[PW91] Sc2InAl2N5 in Immm, at 6 GPa: calculated E_g = 1.39 eV
[r²SCAN] orthorhombic CrFeB2 in Pmc21, no. 26: calculated E_g = 0.00 eV
[PBE0@PBE] PbCd2SSe2 in P-3m1, +3.6% biaxial strain in the (0001) plane: calculated E_g = 1.44 eV
[PBE] monoclinic ZrVC2 in C2/m, no. 12, uniaxial strain ∥ [100]: +1.6%: calculated E_g = 0.00 eV
[HSE06@PBE] triclinic K2SnSe3 in P-1, no. 2: calculated E_g = 2.49 eV
[GW (G₀W₀@PBE)] W2Se3S in Cm, +3% biaxial strain in the (100) plane: calculated E_g = 1.03 eV
[r2SCAN+rVV10] trigonal Sn2S3Te in P3m1, no. 156: calculated E_g = 0.00 eV
[HSE06@PBE] hexagonal WSSe in P-6m2, no. 187, biaxially strained by -2.4% in the (0001) plane: calculated E_g = 1.02 eV [expt.: WSSe (P3m1): optical gap = 1.89 eV (film, 1 layer, 4 K, reflectance contrast and photoluminescence)]
[GW (G₀W₀@PBEsol)] rhombohedral Pb2SSe in R-3m, no. 166: calculated E_g = 0.61 eV [expt.: PbS0.5Se0.5 (alloy, Fm-3m): band gap = 0.33 eV (300 K)]
[LDA] tetragonal Sb2S2Te in I41md, no. 109: calculated E_g = 1.29 eV
[revPBE] cubic SrTiO3 in Pm-3m, no. 221, biaxially strained by -2.4% in the (110) plane: calculated E_g = 1.75 eV [expt.: unstrained SrTiO3 (Pm-3m): band gap = 3.2 eV (298 K)]
[HSE06@PBE] tetragonal Al2PAs in P-4m2, no. 115, lattice parameters set to Ga2PAs values: calculated E_g = 1.89 eV
[r²SCAN] hexagonal ScAlN2 in P-6m2, no. 187: calculated E_g = 2.23 eV
[HSE06@PBE] trigonal CdSiCS in P3m1, no. 156: calculated E_g = 1.54 eV
[LDA] rhombohedral Ti2TaNbN4 in R3m, no. 160, (0001) plane strained biaxially by +1.6%, remaining dimensions unchanged: calculated E_g = 0.00 eV
[PBE+D3] gamma-Ge3N4 in Fd-3m, no. 227: calculated E_g = 2.20 eV
[revPBE+D3(BJ)+U] tetragonal LiAgO in I4/mmm, no. 139: calculated E_g = 1.19 eV
[PBE0] trigonal W3MoS6Se2 in P3m1, no. 156: calculated E_g = 1.88 eV
[PBEsol+SOC] KScF4 in I-4m2, on the lattice of KGaF4: calculated E_g = 6.35 eV
[LDA] hexagonal RbNa3O2 in P6/mmm, no. 191: calculated E_g = 0.00 eV
[PBEsol] orthorhombic TaNbP2 in Pmm2, no. 25, uniaxial strain ∥ [010]: +1%: calculated E_g = 0.00 eV
[HSE06@PBE] trigonal HfSnSSe3 in P3m1, no. 156, biaxially strained by -1.5% in the (0001) plane: calculated E_g = 1.03 eV
[LDA] tetragonal ZnSnO2 in P4mm, no. 99, pressurized to 6 GPa: calculated E_g = 0.43 eV
[PBE] tetragonal LiMg in P4/mmm, no. 123: calculated E_g = 0.00 eV